According to PBE, GdScO3 (Pnma) has a formation enthalpy of -3.49 eV per atom.

According to HSEsol, alunite (KAl3(SO4)2(OH)6) has a calculated smallest direct gap of 8.33 eV.

In experiments on Re2P (Pnma), a = 5.54, b = 2.939, c = 10.04 Å (diffraction, on the paper's own axes). At the r²SCAN level, Re2P (Pnma) shows an a of 5.528 Å, a lattice parameter b of 2.946 Å and a lattice parameter c of 10.054 Å.

Experimentally, SrO (Fm-3m) has a smallest direct gap of 5.79 eV (at X, at an unstated temperature, by optical measurements, on a single crystal). At the r2SCAN0 level, rock-salt SrO (Fm-3m) shows a calculated smallest direct gap of 5.93 eV.

According to PBE+D3, Li2GeO3 (Cmc2_1) (remark: the highest polar mode's) has a TO phonon wavenumber at the Brillouin zone centre of 780 cm^-1.

Experimentally, Ag2SO4 (Fddd) has a volume of 13.40 Å³/atom (diffraction). At the HSEsol level, orthorhombic Ag2SO4 (Fddd) shows a volume per atom of 13.4 Å³/atom.

Experimentally, MoO2 (P21/c) has a volume of 10.83 Å³/atom (diffraction). At the r²SCAN level, monoclinic MoO2 (P2_1/c) shows a volume per atom of 11.0 Å³/atom.

In experiments on HfN (Fm-3m), the Debye temperature is 421 K (calorimetric). According to revTPSS, B1 HfN has a longitudinal wave velocity vl of 6.02 km/s, a S-wave velocity VS of 3.42 km/s and a TD of 493 K.